* (010)-oriented Cs2NH5 surface in Cm, No. 8, slab thickness = 10.9 Å: DFT-HSE06 computed band gap 3.1 eV
* MgLaRu2Ge2 in P4mm: BEEF-vdW density of states within about 0.4 eV of the Fermi energy 0.438 states/eV per atom
* MgGa3 in Pm-3m, No. 221, Si_Ga, 1 of 24 replaced: PET-OMAD-S (machine-learned potential) ΔE_sub 0.4 eV
* BaB6 in Pm-3m, No. 221, Ca_Ba, 1 of 8 replaced: DFT-HSE06 computed largest energy gap near the Fermi level 0.363 eV, computed HOMO-LUMO energy gap ΔE_HL 0.363 eV
* La2Sc2Bi2P in I4/mmm, (100) surface, 12.1 Å film: DFT-PBEsol WF 3.3 eV
* Ag2CuSbSe4 in I-42m, No. 121: DFT-HSE06 (remark: doubtful: it includes the strain energy of another functional's geometry) heat of formation -0.2 eV per atom
* Mg3Zn5S8 in P3m1, No. 156, Va_Zn× (site 3 of 5), 48-atom supercell, referenced to the pure elements: DFT (LDA) (remark: doubtful: it includes the strain energy of another functional's geometry) E_f 4.5 eV
* (110)-oriented Rh2AgSi surface in P4/mmm, No. 123, slab thickness = 8.1 Å: optB86b-vdW WF 5.0 eV
* RuCoAg2 in P-3m1, Mg substituting for Ag (next to 9 Ag and 3 Ru), 6.25% Mg: DFT-PBEsol density of states within about 0.4 eV of the Fermi energy 0.958 states/eV per atom, spin polarization near the Fermi level -21.47 %, net magnetic moment of the simulation cell (spin only) 16.76 Bohr magnetons, maximum local spin moment 1.722 Bohr magnetons
* HfGaAlTl in F222, No. 22: SevenNet-0 (machine-learned potential) average volume per atom 20 Å³/atom
* (110)-oriented TiVMoCo surface in F-43m, No. 216, slab thickness = 8.4 Å: DFT-HSE06 computed band gap 0.0 eV
* WTi5C4Si2 in P3m1, No. 156, Va_Si× (next to 3 Ti and 3 W), 48-atom host supercell: DFT-r2SCAN mean outward displacement of first-shell atoms from the defect site 0.025 Å, largest atomic shift in the host crystal 0.101 Å
* La2Y2Sc2O9 in Cm, No. 8: DFT-HSE06 (remark: doubtful: this method may have relaxed the cell to another structure than the given one) computed largest energy gap near the Fermi level 4.950 eV, computed HOMO-LUMO energy gap ΔE_HL 4.950 eV
* AlN in P4_2/mnm, No. 136: HSE12s computed E_g (direct) 5.423 eV [lab value: AlN (F-43m): smallest direct gap 5.93 eV (film, spectroscopic ellipsometry)]
* TiNiSi in P-62m, No. 189, Va_Ni×, 27-atom host supercell: DFT-r2SCAN density of states within about 0.4 eV of the Fermi energy 0.628 states/eV per atom
* Ti3Si2 in P4/mbm, No. 127, W_Ti (4-fold site), 1 of 18 replaced: DFT-r2SCAN cell length a 6.646 Å, c-axis lattice parameter 3.401 Å, mean dopant-site bond length (CN = 4) 2.626 Å, volumetric strain based on volume per atom -0.697 %
* (100)-oriented Hf2Zr3Rh3 surface in Immm, No. 71, slab thickness = 5.1 Å: HSEsol density of states within about 0.2 eV of the Fermi energy 0.508 states/eV per atom
* L11 PdAg, Va_Ag×, 32-atom host supercell: DFT-r2SCAN density of states within about 0.4 eV of the Fermi energy 0.475 states/eV per atom
* (001)-oriented Sr2Ag surface in C2/m, No. 12, slab thickness = 7.5 Å: DFT-PBEsol density of states within about 0.2 eV of the Fermi energy 0.960 states/eV per atom
* (11-20)-oriented Ru3RhPt2 surface in P3m1, No. 156, slab thickness = 4.1 Å: DFT-r2SCAN surface energy γ 2.8 J/m2
* CuAg3Sn2S4Se2 in P1, No. 1: PET-OMAD-S (machine-learned potential) average volume per atom 24 Å³/atom
* (11-20)-oriented In3GaPAs3 surface in P3m1, No. 156, slab thickness = 6.3 Å: r2SCAN+D4 IP 5.5 eV
* (100)-oriented Hg3Zn2Te5 surface in Imm2, No. 44, slab thickness = 6.7 Å: DFT-HSE06 surface energy γ 0.2 J/m2
* Y2CI2 in R-3m, No. 166, nanosheet, 2 ML: rVV10 computed E_g (direct) 0.864 eV